With r2SCAN meta-GGA, we obtain for FePd8 (space group I4/mmm) (spins alternating (110) planes) a volume of 14.7 Å³ per atom.
Calculations on InMgNiPt (space group F-43m) (at 4 GPa) with PBEsol+DMFT yield a largest lasting moment of a d shell in the paramagnet of 0.121 μB, a largest instantaneous moment of a d shell of 0.917 μB and a mass enhancement of the quasiparticles of 1.272.
Calculations on Ta3MoC4 (space group R-3m) with DFT (PBEsol) yield a volume of 10.7 Å³ per atom.
With MACE-MPA-0 (machine-learned potential), we obtain for Nb6Cr5Ni (space group Immm) (-3.6% uniaxial strain along [001]) a volume of 14.9 Å³ per atom.
With DFT (PBEsol), we obtain for a sheet of SnSe a lowest optical phonon at the zone centre (negative if imaginary) of 30.61 cm⁻¹.
With PET-OMat-S (machine-learned potential), we obtain for IrPrSi (space group P4/nmm) an elastic constant C44 of 53.66 GPa, a Poisson's ratio (Hill average) of 0.158, a longitudinal speed of sound in a polycrystal of 4.017 km/s, a transverse speed of sound in a polycrystal of 2.559 km/s and an elastic Debye temperature of 303.3 K.
With DFT-LDA, we obtain for B2CSe (space group I-42d) a calculated smallest direct gap of 0.702 eV.
With vdW-DF-cx, we obtain for Mg4SrY3 (space group P4/mmm) (remark: without LO-TO splitting) a highest zone-center phonon frequency of 219 cm⁻¹.
Calculations on Cd3V (space group Pm-3m) (on the lattice of NbCd3) with LAK yield a net magnetic moment of 0.80 μB per atom.
With MACE-MPA-0 (machine-learned potential), we obtain for AlFe4U (space group F-43m) (remark: without LO-TO splitting) a highest zone-center phonon frequency of 296 cm⁻¹.
With HISS, we obtain for In3O2Y6 (space group I4/mmm) (+0.8% biaxial strain in the (001) plane) a calculated band gap of 0.00 eV.
In experiments on unstrained CsVCl3 (CsNiCl3 type, P63/mmc), the ordered moment is 1.9 μB (single crystal, for V, extrapolated to 0 K). Calculations on cesium trichlorovanadate(II) (space group P63/mmc) (+1.5% biaxial strain in the (0001) plane, other dimensions held) with DFT (PBEsol) (remark: doubtful: the run may have ended in a false, metastable or unconverged electronic or spin state) yield a largest spin moment on one atom of 1.868 μB, an energy relative to the unstrained cell of 0.516 meV/atom and a mean in-plane stress, positive in tension of 0.590 GPa.
With rev-vdW-DF2, we obtain for Ca2GeN4Sn3Sr2 (space group Pm) a density of states within about 0.4 eV of the Fermi level of 0.202 states/eV per atom.
With TASK, we obtain for GaInSb7Ti5 (space group R3m) a density of states within about 0.4 eV of the Fermi level of 0.497 states/eV per atom, a spin polarisation near the Fermi level of 55.97 % and a largest spin moment on one atom of 1.516 μB.
Calculations on Zr2TiPd2Ni2As4 (space group Pm) (+3% biaxial strain in the (001) plane) with LAK yield a calculated band gap of 0.00 eV.
Calculations on AsAu2Ca2Sb (space group P3m1) with MACE-MPA-0 (machine-learned potential) yield an elastic constant C44 of 25.58 GPa, a Poisson's ratio (Hill average) of 0.288, a longitudinal speed of sound in a polycrystal of 3.286 km/s, a transverse speed of sound in a polycrystal of 1.792 km/s and an elastic Debye temperature of 205.8 K.
With WC, we obtain for C2Sc2Ta (space group C2/c) (-3% biaxial strain in the (001) plane) a density of states within about 0.2 eV of the Fermi level of 0.399 states/eV per atom.
With DFT-LDA, we obtain for Pd5SeY (space group P4/mmm) a reflectance at 589 nm of 52.39 %, a refractive index at 193 nm of 1.409 and an extinction coefficient at 193 nm of 1.841.
With r2SCAN meta-GGA, we obtain for Ba2IrAu (space group R3m) (-1.2% biaxial strain in the (0001) plane) (remark: doubtful: the average over energy may be far from the value at the Fermi level itself, and can even change the other way) a density of states within about 0.2 eV of the Fermi level of 0.665 states/eV per atom.
Calculations on AgCaSb (space group Pnma) (+1% biaxial strain in the (001) plane) with HSE06 hybrid DFT yield a calculated smallest direct gap of 0.816 eV, a median energy of the optical transitions of 3.351 eV, an energy relative to the unstrained cell of 1.221 meV/atom and a mean in-plane stress, positive in tension of 0.857 GPa.
As measured, Mo0.25W0.75S2 (alloy, P63/mmc) has an optical gap of 1.9 eV (1 layer, reflectance contrast at room temperature). With HSE06 hybrid DFT, we obtain for W3MoS8 (space group Imm2) a calculated smallest direct gap of 2.080 eV.
Calculations on Ba4Ga3Si (space group Pmm2) with DFT (PBEsol) yield a formation energy of -0.40 eV per atom.
Calculations on AlCoIrMn (space group P4/nmm) (+2.4% uniaxial strain along [001], other dimensions held) with HSE06 hybrid DFT yield a net magnetic moment of 1.34 μB per atom.
Calculations on Cd2GeSe4 (space group P1) with r2SCAN meta-GGA yield a density of 5.163 g/cm³, a mean distance to the nearest neighbour of 2.450 Å, a lattice constant a of 6.935 Å, a lattice constant b of 6.941 Å and a lattice constant c of 8.487 Å.
Calculations on bismuth indate (space group Pcca) with SevenNet-l3i5 (machine-learned potential) yield a formation energy of -1.35 eV per atom.
With MACE-MPA-0 (machine-learned potential), we obtain for CaInZn3 (space group I4mm) a shear modulus (Hill average) of 15.51 GPa, a Young's modulus (Hill average) of 41.64 GPa, an elastic constant C11 of 51.94 GPa, an elastic constant C12 of 35.24 GPa, an elastic constant C13 of 40.11 GPa and an elastic constant C33 of 70.17 GPa.
When CoCl2 (hexagonal, R-3m) is measured, the density is 3.356 g/cm³ (298 K). With r2SCAN+rVV10, we obtain for cobaltous chloride (space group Fm-3m) (remark: not the ground state) a density of 3.844 g/cm³, a mean distance to the nearest neighbour of 2.631 Å, a lattice constant a of 6.076 Å and a shortest distance from Co to another atom of 2.631 Å.
With r2SCAN meta-GGA, we obtain for C4GeSnTa4 (space group I-4) a volume of 16.1 Å³ per atom.
With DFT (PBEsol), we obtain for Ba2BiH (space group P4/nmm) a calculated smallest direct gap of 0.500 eV.
With MACE-MPA-0 (machine-learned potential), we obtain for Ba4Zr3O10 (space group I4/mmm) a volume of 16.3 Å³ per atom.
With CHGNet 0.3.0 (machine-learned potential), we obtain for AlCrLu2O6 (space group P4/mmm) (remark: not the ground state) a volume of 10.6 Å³ per atom.
Calculations on Li2PbSn (space group F-43m) with SevenNet-0 (machine-learned potential) (remark: without LO-TO splitting) yield a highest zone-center phonon frequency of 176 cm⁻¹.